Simulation summary

AuSi2N3 (space group Cmc21) was studied in r²SCAN, where its cell volume per atom equals 11 Å^3/atom.

Within PBE+D3(BJ), Cd₂HgS₂Se (space group P3m1, no. 156) (biaxially strained by -0.8% in the (0001) plane) is found to have a cell volume per atom of 27 Å^3/atom.

Within PBE, V₄InC₃ (space group P6₃/mmc, no. 194) (biaxially strained by +3% in the (0001) plane) is found to have a cell volume per atom of 12 Å^3/atom.

Within r2SCAN+D3(BJ), MoSnSi (space group P3₂12, no. 153) (biaxially strained by -3% in the (0001) plane) is found to have a cell volume per atom of 16 Å^3/atom.

Within PET-OMat-S+D3(BJ) (machine-learned potential), MgSb2O6 (space group P42/mnm) (+1.5% biaxial strain in the (001) plane) is found to have a cell volume per atom of 12 Å^3/atom. Experiment gives unstrained MgSb2O6 (P42/mnm) a volume of 10.97 Å³/atom (diffraction).

Within PET-OMAD-S (machine-learned potential), Cd2SeTe (space group C2) is found to have a cell volume per atom of 31 Å^3/atom.

ScGe2SbTe5 (space group P3m1) (+1.5% biaxial strain in the (0001) plane) was studied in rev-vdW-DF2, where its cell volume per atom equals 30 Å^3/atom.

lonsdaleite silicon was studied in PW91, where its cell volume per atom equals 20 Å^3/atom. In experiments on Si (Fd-3m), the volume is 20.02 Å³/atom (298 K, diffraction).